DFT results

delafossite AgInO2 in #166, -0.5% biaxial strain in the (0001) plane by DFT (PBE) (remark: doubtful: the gap is so narrow that the bands may be inverted) => m_h* (harmonic average over directions) 0.950 m₀
CdSnO3 in #148, on the lattice of CdTiO3 by DFT-LDA (remark: doubtful) => m_h* (harmonic average over directions) 2.071 m₀
zinc-blende CdTe in #216, +2.4% biaxial strain in the (001) plane, other dimensions held by DFT (PBE) => m_h* (harmonic average over directions) 0.105 m₀, ΔE vs. the undeformed cell 9.447 meV per atom, mean in-plane normal stress in the tension-positive convention 1.639 GPa; vs measured: unstrained CdTe (zincblende, F-43m): hole mass 0.66 m_e
Mg2SiGeO6 in R3 by DFT (PBEsol) => m_h* (harmonic average over directions) 2.129 m₀, G_VRH 111.6 GPa, Young's modulus (Voigt–Reuss–Hill average) 279.8 GPa, max. Γ phonon freq. (computed cell) 729.4 1/cm, ΔE_mix vs. R-3 MgGeO3 and R-3 MgSiO3 5.591 meV per atom, Poisson's ratio (Hill) 0.253
rock-salt NaF in Fm-3m, -3% uniaxial strain along [110] by PBE+D3 => m_h* (harmonic average over directions) 2.349 m₀, ΔE vs. the undeformed cell 2.479 meV per atom, uniaxial stress σ (positive in tension) -2.108 GPa
NaH in Fm-3m by DFT (PBEsol) => m_h* (harmonic average over directions) 1.409 m₀, G_VRH 20.39 GPa, Young's modulus (Voigt–Reuss–Hill average) 47.69 GPa, elastic stiffness coefficient c11 47.49 GPa, elastic stiffness coefficient c12 12.35 GPa, elastic stiffness coefficient c44 22.51 GPa
AlBN2 in R3m, +3% biaxial strain in the (0001) plane by DFT (PBEsol) (remark: doubtful) => m_h* (harmonic average over directions) 0.742 m₀
3C-SiC, -2.4% uniaxial strain along [110], other dimensions held by r2SCAN meta-GGA => m_h* (harmonic average over directions) 0.494 m₀, ΔE vs. the undeformed cell 10.29 meV per atom, uniaxial stress σ (positive in tension) -13.59 GPa; vs measured: unstrained SiC (3C, F-43m): hole mass 0.45 m_e
RbI in #221, on the lattice of CsI by DFT (PBEsol) => m_h* (harmonic average over directions) 0.974 m₀
GaBP2 in #156, +3.6% biaxial strain in the (0001) plane by SCAN => m_h* (harmonic average over directions) 0.304 m₀, ΔE vs. the undeformed cell 31.10 meV per atom, mean in-plane normal stress in the tension-positive convention 8.204 GPa
Cd2ZnSeTe2 in #119 by DFT (PBEsol) => m_h* (harmonic average over directions) 0.141 m₀, G_VRH 17.21 GPa, Young's modulus (Voigt–Reuss–Hill average) 46.10 GPa, elastic stiffness coefficient c11 75.29 GPa, elastic stiffness coefficient c12 26.78 GPa
wurtzite ZnS in #186, -3% biaxial strain in the (0001) plane by DFT (PBEsol) => m_h* (harmonic average over directions) 0.428 m₀, G_VRH 33.85 GPa, Young's modulus (Voigt–Reuss–Hill average) 90.56 GPa, elastic stiffness coefficient c11 140.8 GPa, elastic stiffness coefficient c12 74.70 GPa; vs measured: unstrained ZnS (P63mc): hole mass 1.4 m_e (along c, top), shear modulus 33.3 GPa (single crystal), Young's modulus 87.3 GPa (single crystal), C11 131.2 GPa, C12 59 GPa (single crystal, ultrasonic)
In2GaN3 in Immm by vdW-DF-cx => m_h* (harmonic average over directions) 0.648 m₀
GeSi3 in P3m1, -1% uniaxial strain along [0001] by DFT (PBE) => m_h* (harmonic average over directions) 0.208 m₀
GaAl3N4 in #121, -1.5% biaxial strain in the (100) plane by DFT (PBEsol) => m_h* (harmonic average over directions) 0.626 m₀, G_VRH 115.2 GPa, Young's modulus (Voigt–Reuss–Hill average) 291.9 GPa, ΔE vs. the undeformed cell 4.283 meV per atom, mean in-plane normal stress in the tension-positive convention -4.298 GPa
zinc-blende CdSe, +1% biaxial strain in the (001) plane, other dimensions held by RPBE => m_h* (harmonic average over directions) 0.160 m₀, ΔE vs. the undeformed cell 1.115 meV per atom, mean in-plane normal stress in the tension-positive convention 0.808 GPa; vs measured: unstrained CdSe (P63mc): hole mass 0.6 m_e (density-of-states)
antifluorite Rb2Se in #225 by revTPSS (remark: doubtful) => m_h* (harmonic average over directions) 2.718 m₀
antifluorite Li2Se, at 6 GPa by DFT (PBEsol) => m_h* (harmonic average over directions) 0.519 m₀, G_VRH 31.81 GPa, Young's modulus (Voigt–Reuss–Hill average) 80.60 GPa, elastic stiffness coefficient c11 93.12 GPa, elastic stiffness coefficient c12 39.81 GPa
MgCN2 in #166, +1.2% biaxial strain in the (0001) plane by r2SCAN meta-GGA => m_h* (harmonic average over directions) 1.176 m₀, ΔE vs. the undeformed cell 1.447 meV per atom, mean in-plane normal stress in the tension-positive convention 2.132 GPa
GaAlN2 in R3m, +1.6% biaxial strain in the (0001) plane, other dimensions held by DFT (PBEsol) => m_h* (harmonic average over directions) 0.466 m₀, ΔE vs. the undeformed cell 8.073 meV per atom, mean in-plane normal stress in the tension-positive convention 7.487 GPa
In2AlP2Sb in #119 by DFT (PBEsol) => m_h* (harmonic average over directions) 0.117 m₀, G_VRH 28.47 GPa, Young's modulus (Voigt–Reuss–Hill average) 74.12 GPa, elastic stiffness coefficient c11 112.4 GPa, elastic stiffness coefficient c12 30.47 GPa
MgGeN2 in #156 by r2SCAN meta-GGA (remark: doubtful) => m_h* (harmonic average over directions) 0.627 m₀
B1 CaSe, +1.5% uniaxial strain along [001] by DFT (PBEsol) => m_h* (harmonic average over directions) 0.380 m₀, G_VRH 33.98 GPa, Young's modulus (Voigt–Reuss–Hill average) 83.06 GPa, ΔE vs. the undeformed cell 1.820 meV per atom, uniaxial stress σ (positive in tension) 1.547 GPa
Al3AsSb2 in #156, +3% uniaxial strain along [0001] by LAK => m_h* (harmonic average over directions) 0.211 m₀, ΔE vs. the undeformed cell 8.710 meV per atom, uniaxial stress σ (positive in tension) 3.257 GPa
zinc-blende AlAs in #216, +1% uniaxial strain along [001] by DFT-LDA => m_h* (harmonic average over directions) 0.221 m₀
SrAlGeH in #156, +2% biaxial strain in the (0001) plane by DFT (PBEsol) => m_h* (harmonic average over directions) 0.719 m₀, G_VRH 39.67 GPa, Young's modulus (Voigt–Reuss–Hill average) 92.04 GPa, elastic stiffness coefficient c11 126.8 GPa, elastic stiffness coefficient c12 28.32 GPa
ScInAl2N4 in #160 by DFT (PBEsol) => m_h* (harmonic average over directions) 0.693 m₀, G_VRH 139.3 GPa, Young's modulus (Voigt–Reuss–Hill average) 345.9 GPa, elastic stiffness coefficient c11 430.5 GPa, elastic stiffness coefficient c12 138.8 GPa
rock-salt CsF in #225 by DFT (PBE) => m_h* (harmonic average over directions) 2.179 m₀, G_VRH 9.54 GPa, Young's modulus (Voigt–Reuss–Hill average) 24.83 GPa, elastic stiffness coefficient c11 37.52 GPa, elastic stiffness coefficient c12 12.58 GPa; vs measured: shear modulus 9.61 GPa (NaCl structure, polycrystal, 298 K, Voigt-Reuss-Hill average of single-crystal constants, from single-crystal elastic constants), Young's modulus 25.41 GPa (NaCl structure, polycrystal, 298 K, Voigt-Reuss-Hill average of single-crystal constants, from single-crystal elastic constants), C11 44.06 GPa (NaCl structure, single crystal, 298 K, adiabatic, ultrasonic), C12 13.8 GPa (NaCl structure, single crystal, 298 K, adiabatic, ultrasonic)
Cu2SiO3 in #36 by PBE+U (remark: doubtful) => m_h* (harmonic average over directions) 2.056 m₀
zinc-blende GaP, +1% biaxial strain in the (001) plane, other dimensions held by DFT (PBEsol) => m_h* (harmonic average over directions) 0.196 m₀, ΔE vs. the undeformed cell 2.228 meV per atom, mean in-plane normal stress in the tension-positive convention 1.892 GPa; vs measured: unstrained GaP (F-43m): hole mass 0.5 m_e (mean value)
Al3PAs2 in #119 by r2SCAN+D3(BJ) => m_h* (harmonic average over directions) 0.298 m₀
MgZn2SSe2 in #119 by DFT (PBEsol) => m_h* (harmonic average over directions) 0.348 m₀, G_VRH 23.10 GPa, Young's modulus (Voigt–Reuss–Hill average) 61.70 GPa, elastic stiffness coefficient c11 103.1 GPa, elastic stiffness coefficient c12 30.83 GPa